First-principles data

GGA-PBEsol gives Ba substituting for La in CaLaPdCu [Amm2] (1 in 6) an average DOS within approximately ±0.4 eV of the Fermi level of 0.661 states/eV per atom.
TASK gives Ge on the Al site (Ge_Al) in tetragonal AlFeGa₄ [#140] (1 in 4) an average DOS within approximately ±0.4 eV of the Fermi level of 0.368 states/eV per atom, a spin polarization near the Fermi level of -46.15 %, a total magnetization of the cell of 5.769 Bohr magnetons and a maximum local spin moment of 1.892 Bohr magnetons.
GGA-PBEsol gives the (101̄0) facet of hexagonal In₃Ir₂Ti₃ [#189] (19.0 Å film) an average DOS within approximately ±0.2 eV of the Fermi level of 0.571 states/eV per atom.
AM05 predicts that the (100) facet of tetragonal Al₂GaN₃ [#119] (9.4 Å film) has an electron affinity of 3.14 eV.
GGA-PBEsol gives the (110) facet of tetragonal AlRh₈ [#139] (11.3 Å film) a theoretical bandgap of 0.00 eV.
rSCAN predicts that Si on the N site (Si_N) (6-fold site) in hexagonal N₂WZn [#186] (25% Si) has an average DOS within approximately ±0.4 eV of the Fermi level of 0.322 states/eV per atom.
GGA-PBEsol gives hexagonal N₃U₂ an average volume per atom of 13.1 Å^3/atom. When it is measured, the volume is 13.82 Å³/atom (diffraction).
GGA-PBEsol gives Te on the Ti site (Te_Ti) in orthorhombic perovskite BaO₃Ti (1 in 6) a lattice constant a of 3.994 angstrom, a b-axis length of 5.752 angstrom, a unit-cell parameter c of 5.793 angstrom, an avg. dopant–NN distance (6 neighbors) of 2.154 angstrom and a change in cell volume per atom of 4.925 %.
r²SCAN predicts that monoclinic Ir₆Sc₅Sn [#12] has an average DOS within approximately ±0.4 eV of the Fermi level of 0.288 states/eV per atom.
r²SCAN predicts that a film with its surfaces parallel to the (100) planes of Ag₄PdSn (about 9 Å thick (on the ordered crystal's own axes)) (remark: doubtful) has a work function of 4.18 eV.
v2-sregTM predicts that As substituting for O in corundum-type In2O3 [R-3c] (1 in 24) has a total magnetization of the cell of 1.05 Bohr magnetons and a maximum local spin moment of 0.316 Bohr magnetons.
vdW-DF-cx predicts that tetragonal Ba₂CuHgO₄ [#123] has an average DOS within approximately ±0.4 eV of the Fermi level of 0.100 states/eV per atom.
r²SCAN gives the (100) facet of tetragonal Fe₂Na₂OSe₂ [#139] (10.0 Å film) an average DOS within approximately ±0.2 eV of the Fermi level of 0.213 states/eV per atom, a spin polarization near the Fermi level of -98.20 % and a maximum local spin moment of 3.534 Bohr magnetons.
LDA predicts that a neutral Ag-on-Cu antisite (site 2 of 3) in AgCu3Zn4 [P4/mmm] (32-atom cell, from the pure elements) (remark: doubtful: it includes the strain energy of another functional's geometry) has an E_f of -0.23 eV.
r2SCAN+rVV10 gives Ag on the Cu site (Ag_Cu) in L12 AuCu₃ (1 in 24) an average DOS within approximately ±0.4 eV of the Fermi level of 0.282 states/eV per atom.
r2SCAN+SOC predicts that Zr2S3 [R-3] has an average DOS within approximately ±0.4 eV of the Fermi level of 0.419 states/eV per atom.
mBJ predicts that B on the C site (B_C) in rhombohedral BaCN₂ (1 in 12) has a total magnetization of the cell of 1 Bohr magnetons and a maximum local spin moment of 0.427 Bohr magnetons.
MACE-MPA-0 (machine-learned potential) predicts that SrSbO2Cl [P21/m] has a formation energy of -2.23 eV per atom.
GGA-PBEsol gives a film with its surfaces parallel to the (100) planes of Ga₃Ta₅ (about 10 Å thick, with In for the outermost Ga) a work function of 4.36 eV.
MS-PBEl predicts that the (101) facet of L10 IrV (4.4 Å film) (remark: doubtful: it includes the strain energy of another functional's geometry) has a surface energy γ of 2.54 J/m².
r²SCAN predicts that the (100) surface of Ir5Rh4 [I4/mmm] (4.0 Å film) has an average DOS within approximately ±0.2 eV of the Fermi level of 1.772 states/eV per atom.
HSE predicts that Se on the Te site (Se_Te) in rhombohedral GeSc₂Te [#160] (1 in 7) has an average DOS within approximately ±0.4 eV of the Fermi level of 0.162 states/eV per atom.
GGA-PBEsol gives the (110) surface of CoPtNi3 [I4mm] (5.5 Å film) an average DOS within approximately ±0.2 eV of the Fermi level of 1.579 states/eV per atom, a spin polarization near the Fermi level of -60.01 % and a maximum local spin moment of 1.946 Bohr magnetons.
PBEsol+D3(BJ) predicts that Sn on the Mg site (Sn_Mg) (site 2 of 3) in hexagonal InMg₇ [#187] (2.38% Sn) has an average DOS within approximately ±0.4 eV of the Fermi level of 0.426 states/eV per atom.